DFT results

In experiments on MgTe (P63mc), the volume is 33.00 Å³/atom (diffraction). Within PET-MAD-S 1.6 (machine-learned potential), wurtzite magnesium telluride (space group P6$_{3}$mc, hexagonal) is found to have a cell volume per atom of 33.8 Å^3/atom.

SnGePb4 (space group P-3m1) was studied in DFT-PBEsol, where its calculated bandgap equals 0.00 eV.

MgCd$_{3}$SeTe$_{3}$ (space group P3m1, trigonal) was studied in LDA (VWN), where its average electron effective mass equals 0.07 m₀.

Within HSE06+D3, C$_{14}$H$_{4}$Br$_{10}$ (space group P$\bar{1}$, triclinic) (P = 1 GPa) is found to have a calculated bandgap of 3.59 eV.

Hg$_{2}$Ge$_{2}$PAs$_{3}$ (space group Pc, monoclinic) was studied in DFT-PBEsol, where its formation energy from the elements equals 0.03 eV atom⁻¹.

Within PET-OMat-S (machine-learned potential), AgCuZnSnSe$_{4}$ (space group C2, monoclinic) (ordered variant in C2) is found to have an aggregate shear-wave velocity V$_{S}$ of 1.846 km s⁻¹ and a θ$_{D}$ from the mean sound velocity of 209.5 K.

Within GFN1-xTB (tight binding), InGaAs$_{2}$ (space group P3m1, trigonal) (ε$_{biax}$ = +1.6% in the (10$\bar{1}$0) plane) is found to have a strain energy E$_{s}$ of 4.055 meV/atom and a mean in-plane stress σ$_{∥}$ (positive = tensile) of 1.609 GPa.

Li$_{2}$AgTaSe$_{2}$S$_{2}$ (space group Fmm2, orthorhombic) was studied in DFT (r2SCAN), where its formation energy from the elements equals -1.02 eV atom⁻¹.

PdIn$_{2}$SnO$_{6}$ (space group R3, rhombohedral) was studied in r2SCAN+rVV10, where its electronic density of states near the Fermi level (within about 0.2 eV) equals 0.704 states/eV per atom.

Within DFT (LDA), Mg4Sn3GeAs8 (space group P1) is found to have an average electron effective mass of 0.06 m₀.

Pb$_{2}$Hg$_{2}$S$_{3}$Te (space group R3m, rhombohedral) was studied in hybrid DFT (HSE06), where its calculated min. direct gap equals 1.126 eV.

Within DFT (r2SCAN), Sr$_{8}$Ir$_{4}$Fe$_{3}$Co (space group R3m, rhombohedral) is found to have a magnetic moment of 0.69 μ_B/atom.

CaSnAs$_{2}$O$_{8}$ (space group C2/m, monoclinic) was studied in DFT-PBEsol, where its calculated bandgap equals 2.26 eV.

In the lab, UCu2Si2 (I4/mmm) shows an ordered moment of 2 μB (for U, neutron powder diffraction). Within PBEsol+SOC, UCu$_{2}$Si$_{2}$ (space group I4/mmm, tetragonal) is found to have an electronic density of states near the Fermi level (within about 0.4 eV) of 1.236 states/eV per atom, a maximum atom-resolved spin moment of 1.696 μ_B and a maximum absolute local orbital moment of 2.209 μ_B.

Within DFT (r2SCAN), RuCu$_{8}$ (space group I4/mmm, tetragonal) is found to have a cell volume per atom of 11.8 Å^3/atom.

Within AM05, Ga$_{2}$BiSb (space group P$\bar{4}$m2, tetragonal) (P$\bar{4}$m2 chemical order, 17% hetero-pairs) (remark: doubtful: it includes the strain energy of another functional's geometry) is found to have a formation energy from the elements of -0.04 eV atom⁻¹.